At the PBEsol level, MgNi2O3 (space group Cmmm) shows a volume of 9.7 Å³ per atom.

At the HSE06 level, FeCuC5N6O (space group I4mm) (-0.8% biaxial strain in the (110) plane) shows a volume of 19.6 Å³ per atom.

According to WC, trigonal InY<sub>3</sub>Mg<sub>2</sub> (space group P-3m1) has a volume of 25.9 Å³ per atom.

At the PET-MAD-S 1.6+D3(BJ) (machine-learned potential) level, orthorhombic chlorine (space group Pbca) shows a volume of 27.4 Å³ per atom. When Cl (Cmce) is measured, the volume is 29.05 Å³/atom (diffraction).

According to OFR2, hexagonal Al<sub>3</sub>Ru (space group P6<sub>3</sub>/mmc) has a volume of 15.1 Å³ per atom.

According to r²SCAN, tetragonal Sn<sub>4</sub>AuPd (space group P4/mmm) has a volume of 24.0 Å³ per atom.

According to HSE06+D3, C20H20S2 (space group P-1) (at 0.5 GPa) has a volume of 9.2 Å³ per atom. Measurements on C20H20S2 (P-1) at ambient pressure find a volume of 10.03 Å³/atom (300 K, diffraction).

At the PET-MAD-S 1.6 (machine-learned potential) level, NaInHfF6 (space group P312) shows a volume of 18.3 Å³ per atom.

At the MEAM (force field) level, tetragonal Cu<sub>3</sub>Pd<sub>5</sub> (space group P4/mmm) shows a volume of 13.2 Å³ per atom.

According to r²SCAN, orthorhombic RhTa (space group Pmma) has a volume of 15.6 Å³ per atom.

According to SevenNet-l3i5 (machine-learned potential), cubic RuY (space group Pm-3m) (-1.5% uniaxial strain along [111]) has a volume of 19.8 Å³ per atom.

At the MACE-MPA-0 (machine-learned potential) level, tetragonal Ni<sub>9</sub>Co<sub>2</sub>Mn (space group P4/mmm) shows a volume of 11.1 Å³ per atom.

According to rVV10, monoclinic C<sub>14</sub>H<sub>24</sub>N<sub>2</sub>NiO<sub>15</sub>P<sub>4</sub> (space group C2/c) has a volume of 9.4 Å³ per atom. Experimentally, it has a volume of 9.56 Å³/atom (293 K, diffraction).

At the PBEsol level, rhombohedral Ni<sub>4</sub>PdPt<sub>2</sub> (space group R3m) (spins ferromagnetic) shows a volume of 12.6 Å³ per atom.

At the MACE-MPA-0 (machine-learned potential) level, ilmenite-type VCuO<sub>3</sub> (space group R-3) shows a volume of 10.5 Å³ per atom.

At the BEEF-vdW level, trigonal Ni<sub>3</sub>Co<sub>5</sub>Pt<sub>2</sub> (space group P3m1) (at 20 GPa) shows a volume of 11.3 Å³ per atom.

According to r²SCAN, Sn3SeTe2 (space group I4/mmm) has a volume of 30.7 Å³ per atom.

At the PET-OMat-S (machine-learned potential) level, rhombohedral In<sub>4</sub>BAs<sub>3</sub>Sb<sub>2</sub> (space group R3m) shows a volume of 28.7 Å³ per atom.

At the PBEsol level, D022 Ni<sub>3</sub>Nb (+2% uniaxial strain along [001]) shows a volume of 12.0 Å³ per atom. In the lab, unstrained Ni3Nb (I4/mmm) shows a volume of 12.14 Å³/atom (diffraction).

According to rev-vdW-DF2, HfTe5 (space group Cmcm) (-3% uniaxial strain along [100]) has a volume of 32.7 Å³ per atom. Measurements on unstrained HfTe5 (Cmcm) find a volume of 32.95 Å³/atom (diffraction).

According to r²SCAN, L10 PtV has a volume of 14.0 Å³ per atom. As measured, PtV (P4/mmm) has a volume of 14.08 Å³/atom (diffraction).

According to SevenNet-l3i5 (machine-learned potential), tetragonal ordered In<sub>0.2</sub>Ga<sub>0.4</sub>Al<sub>0.4</sub>P (space group I-4m2) has a volume of 21.8 Å³ per atom.

At the r²SCAN level, cubic Cs<sub>2</sub>PoI<sub>6</sub> (space group Fm-3m) shows a volume of 48.0 Å³ per atom. Experiment gives it a volume of 45.52 Å³/atom (diffraction).

At the r²SCAN level, Ta2MoO8 (space group Cmm2) shows a volume of 13.9 Å³ per atom.